We ran B3LYP on 1:2 ordered perovskite Nb2MgBa3O9 and found that its computed electronic band gap is 4.6 eV.
When TlAsS2 [P21/c] is calculated with revTPSS, the lattice parameter a is 6.161 angstrom, the lattice parameter b is 11.369 angstrom, the length of lattice vector c is 12.313 angstrom and the ∠(a, c) is 104.39 °.
When Rb2CO3 [P21/c] is calculated with AM05, the lattice parameter a is 5.913 angstrom, the lattice parameter b is 10.053 angstrom, the length of lattice vector c is 7.681 angstrom and the ∠(a, c) is 95.28 °.
We ran AM05 on AsSeI [P21/c] and found that its cell volume per atom is 54 Å³ per atom. When it is measured, the volume is 30.09 Å³/atom (diffraction).
We ran vdW-DF-cx on B3 BeTe and found that its rigidity modulus μ of the isotropic aggregate is 39.4 GPa, its tensile modulus (isotropic) is 96.5 GPa, its ν_iso is 0.225, its C11 is 96.5 GPa, its C12 is 39.5 GPa and its C13 is 39.5 GPa. Experiment gives BeTe (F-43m) a C11 of 89 GPa (film, Raman frequencies of folded acoustic phonons).
When InI [Cmcm] is calculated with r2SCAN+rVV10, the lattice parameter a is 4.831 angstrom, the lattice parameter b is 12.653 angstrom and the length of lattice vector c is 4.711 angstrom. Experimentally, it has a = 4.763, b = 12.781, c = 4.909 Å (diffraction, on the paper's own axes).
When Mn5Si3O12 [Ia-3d] is calculated with r2SCAN+U, the cell volume per atom is 10 Å³ per atom. When Mn5Si3O12 (Ia-3d) is measured, the volume is 10.40 Å³/atom (diffraction).
We ran revPBE+D3 on D022 Al3Ti and found that its E_form is -0.4 eV atom⁻¹. Measurements on it find a formation enthalpy of -34 kcal/mol.